Computed values

3R-MoSSe (space group R3m, rhombohedral)
functional: PBE+D3(BJ)
V/N: 18.4 A^3/atom

Fe2Ni2Co (space group P4/m, tetragonal), superlattice with 1/1 periodicity
functional: MEAM (force field)
V/N: 11.4 A^3/atom

TaNbC2 (space group P-6m2, hexagonal)
functional: SevenNet-l3i5 (machine-learned potential)
heat of formation: -0.17 eV per atom

Bi2S3, ultrathin sheet, bilayer, parallel stacking, S over Bi
functional: PBE+D3(BJ)
E_vac − E_CBM: 5.28 eV

Rb2SnCdI6 (space group P4/m, tetragonal)
functional: DFT (LDA)
calculated band-gap energy: 0.95 eV

Al2AsP (space group Pmmm, orthorhombic), superlattice with 3/3 periodicity
functional: PET-OMAD-S (machine-learned potential)
V/N: 17.0 A^3/atom

WN (space group P63/mmc, hexagonal)
functional: rev-vdW-DF2
calculated band-gap energy: 0.00 eV

MoS2, ultrathin sheet
functional: rev-vdW-DF2
VBM depth below vacuum: 6.13 eV

Ti2FeNiSn2 (space group P-4m2, tetragonal), superlattice with 1/1 periodicity
functional: PET-OMat-S (machine-learned potential)
modulus of rigidity (Hill average): 38.27 GPa
modulus of elasticity (Hill average): 103.1 GPa
Poisson's ratio (Voigt–Reuss–Hill average): 0.347
longitudinal sound velocity v_l (polycrystalline): 4.849 km s⁻¹
transverse elastic wave velocity in the polycrystal: 2.345 km s⁻¹
elastic-constant Debye temperature T_D: 300.5 K

BaSrPt2P2 (space group P-3m1, trigonal)
functional: PET-OMat-S (machine-learned potential)
bulk modulus: 80 GPa

YTaO4 (space group P21, monoclinic)
functional: PW91
remark: doubtful: it includes the strain energy of another functional's geometry
heat of formation: -3.30 eV per atom
measured: YTaO4 (M' monoclinic, P2/c): formation enthalpy -3.571 eV/atom (powder, 298 K, oxide melt solution calorimetry with literature oxide enthalpies)

In3GaAl2Sb3As3 (space group Pm, monoclinic), superlattice with 2/2 periodicity
functional: DFT (r2SCAN)
remark: doubtful: it includes the strain energy of another functional's geometry
heat of formation: -0.32 eV per atom